Computed values

SCAN+rVV10 run on cubic perovskite NbCaO₃ (Pm3̄m, cubic) finished: heat of formation = -3.08 eV/atom
LDA run on MnCaCl₆ (R3̄, rhombohedral) finished: elastic stiffness constant C44 = 22.35 GPa, highest spin moment of any atom = 2.619 μ_B, ν_H = 0.324, polycrystalline longitudinal sound velocity = 4.652 km/s, polycrystalline transverse sound velocity = 2.372 km/s, Debye temperature from elastic constants = 285.1 K
r²SCAN0 run on rock salt BaS, +2.4% (111) biaxial strain finished: computed direct band gap = 4.102 eV; vs experiment: unstrained BaS (NaCl type, Fm-3m): smallest direct gap 3.94 eV (single crystal, 2 K, direct gap at X point)
r2SCAN run on Hg2Cd3Te5 (R3m), +1% biaxial strain in the (11-20) plane finished: mean atomic volume = 35.8 A^3/atom
vdW-DF2 run on C6H10ClNO2 (P-1) (remark: doubtful: it includes the strain energy of another functional's geometry) finished: heat of formation = -0.38 eV/atom
r²SCAN-L run on WTaHf₂S₈ (P3m1, trigonal) finished: density of states within about 0.4 eV of the Fermi energy = 0.316 states/eV per atom
GFN1-xTB (tight binding) run on Ge4Si5C3 (Pm), at 4 GPa finished: computed VBM–CBM gap = 0.00 eV
OFR2 run on NiPt₂Cu₃ (P3m1, trigonal) finished: density of states within about 0.2 eV of the Fermi energy = 0.824 states/eV per atom, degree of spin polarisation around E_F = -49.37 %, highest spin moment of any atom = 0.561 μ_B
HSE06 run on C₆H₂₃N₃NiO₇Se (P1̄, triclinic) finished: magnetization M = 0.05 μ_B/atom
r2SCAN run on alpha-Pt₂Si, +2.4% (100) biaxial strain finished: mean atomic volume = 15.7 A^3/atom; vs experiment: unstrained Pt2Si (I4/mmm): volume 15.49 Å³/atom (diffraction)
N12 run on AlIr₆Li₅ (Immm, orthorhombic) finished: mean atomic volume = 12.0 A^3/atom
r2SCAN run on AlVZnO₄ (Imma, orthorhombic), AFM, alternating (110) planes finished: density ρ = 4.911 g/cc, mean nearest-neighbour (NN) spacing = 1.934 angstrom
r2SCAN run on CrVO₂ (R3̄m, rhombohedral) (remark: not the ground state; doubtful: it relaxed to a cell whose proportions differ from the given one's by over 8%) finished: magnetization M = 1.50 μ_B/atom
SevenNet-l3i5 (machine-learned potential) run on CrMg₂N₃ (C2/c, monoclinic) finished: softest optical mode frequency at q = 0 (negative if unstable) = -162.4 cm⁻¹
HSE06 run on Sc₂SrS₃O (Cmc2₁, orthorhombic), +1.5% (001) biaxial strain finished: computed VBM–CBM gap = 2.14 eV
EAM (force field) run on Ni₃Pt₅Co₂ (C2/m, monoclinic), +0.8% (001) biaxial strain finished: strain energy = 1.292 meV per atom, mean in-plane stress (negative in compression) = 2.019 GPa
PBEsol run on Ir7Ni (Fm-3m), +1.5% uniaxial strain along [110] finished: density ρ = 21.03 g/cc, mean nearest-neighbour (NN) spacing = 2.686 angstrom, d_min(Ni–first shell) = 2.686 angstrom, longest Ni–neighbour distance in the first coordination sphere = 2.730 angstrom, mean ε_trans = -0.365 %
WC run on Al₆Cu₂CoAg (P3m1, trigonal) finished: density of states within about 0.2 eV of the Fermi energy = 0.204 states/eV per atom
DD-r²SCANH run on C22H24Te4 (P-1) finished: computed direct band gap = 2.538 eV
HSE06 run on Ag₂YAl (Fm3̄m, cubic) finished: mean atomic volume = 19.8 A^3/atom
r²SCAN+D3(BJ) run on C10H10Cl6IN2P (C2/m) finished: mean radius of the first coordination shell around the chlorine site = 2.161 angstrom
PBEsol run on Ga3Al3N4P2 (P3m1), -4.5% uniaxial strain along [11-20], other dimensions held finished: density of states within about 0.4 eV of the Fermi energy = 0.106 states/eV per atom, strain energy = 20.73 meV per atom, axial stress under uniaxial loading (tensile positive) = -11.41 GPa
HSE06 run on Pb₂Zn₂GeO₈ (C2/m, monoclinic) finished: computed direct band gap = 1.869 eV
PET-OMAD-S (machine-learned potential) run on Nb2PtPd3 (Pmm2), +1.5% biaxial strain in the (100) plane, other dimensions held finished: strain energy = 9.911 meV per atom, mean in-plane stress (negative in compression) = 6.674 GPa
HSE06 run on NpN₂ (Fm3̄m, cubic) (remark: doubtful) finished: bulk modulus B = 176 GPa
r2SCAN run on HfSi₅CGe₅ (P3m1, trigonal) finished: heat of formation = 0.30 eV/atom
LDA run on BaPt2Si (P63/mmc) finished: computed VBM–CBM gap = 0.00 eV
r2SCAN run on Sr2CaNAs (P4/mmm) finished: mean atomic volume = 24.8 A^3/atom
vdW-DF-C09 run on NaLaCu2I6 (R-3) (remark: doubtful: it relaxed to a cell whose proportions differ from the given one's by over 8%) finished: electron effective mass m* = 0.92 m_0
HSE06 run on GeO₂ (C2/m, monoclinic), uniaxial [001] strain of +1% finished: a = 11.09 angstrom, unit-cell edge length b = 15.55 angstrom, c-axis lattice parameter = 9.480 angstrom, density ρ = 2.642 g/cc, mean nearest-neighbour (NN) spacing = 1.728 angstrom, d_min(O–first shell) = 1.718 angstrom; vs experiment: unstrained GeO2 (phase not stated): density 4.228 g/cm³ (given as specific gravity)
PBEsol run on Co₂LaMgSb₂ (P3̄m1, trigonal) finished: density ρ = 7.487 g/cc, mean nearest-neighbour (NN) spacing = 2.658 angstrom, a = 4.280 angstrom, c-axis lattice parameter = 7.333 angstrom, mean bond length between the Co site and its 7 nearest neighbours = 2.595 angstrom
PET-OMat-S (machine-learned potential) run on Ru₆TaTi₅ (Cmmm, orthorhombic), -3% (100) biaxial strain finished: strain energy = 34.55 meV per atom, mean in-plane stress (negative in compression) = -13.07 GPa